B2 SnTe, at 2 GPa by hybrid DFT (HSE06) → V/N 27.3 Å³/atom [observed: SnTe (Fm-3m) at ambient pressure: volume = 31.55 Å³/atom (diffraction)]
C2H2N6O4 (P21/c), at 6 GPa by r²SCAN+rVV10 → V/N 8.8 Å³/atom [observed: C2H2N6O4 (P21/c) at ambient pressure: volume = 11.47 Å³/atom (293 K, diffraction)]
KN2P (Fd-3m) by hybrid DFT (HSE06) → V/N 12.7 Å³/atom
InMg2O6V (R3) by WC → V/N 10.8 Å³/atom
Ba2HfO4 (I4/mmm), +0.5% biaxial strain in the (110) plane by DFT-PBEsol → V/N 16.4 Å³/atom
ordered AlAs0.75Sb0.25 (R3m), +1% uniaxial strain along [0001] by DFT-PBEsol → V/N 24.6 Å³/atom
As6Ga4In3P (R3m) by DFT-PBEsol → V/N 24.7 Å³/atom
Ru4NiAl5 (C2/m), +3% uniaxial strain along [010] by PET-MAD-S 1.6 (machine-learned potential) → V/N 13.2 Å³/atom
BiO2 (P42/mnm), started as Imma by optB88-vdW → V/N 16.4 Å³/atom [observed: BiO2 (P21/m): volume = 23.80 Å³/atom (298 K, diffraction)]
Ba2O6SnTi (Fm-3m), -1.5% uniaxial strain along [110] by hybrid DFT (HSE06) → V/N 13.2 Å³/atom
S3W (Pbcn), at 1 GPa by rev-vdW-DF2 → V/N 23.2 Å³/atom
ordered Si0.5Sn0.5 (P63mc), +3% biaxial strain in the (0001) plane by DFT (r2SCAN) → V/N 28.6 Å³/atom
SrMoPO2 (P4/mmm), at 16 GPa by DFT (r2SCAN) → V/N 14.3 Å³/atom
Mg2Si (Fm-3m) by DFT-PBEsol → V/N 21.1 Å³/atom [observed: volume = 21.34 Å³/atom (diffraction)]
chalcopyrite AgAlTe2 by CHGNet 0.3.0 (machine-learned potential) → V/N 31.2 Å³/atom [observed: volume = 29.31 Å³/atom (diffraction)]
As3Cd2RbZn2 (P-4m2) by DFT-PBEsol → V/N 24.2 Å³/atom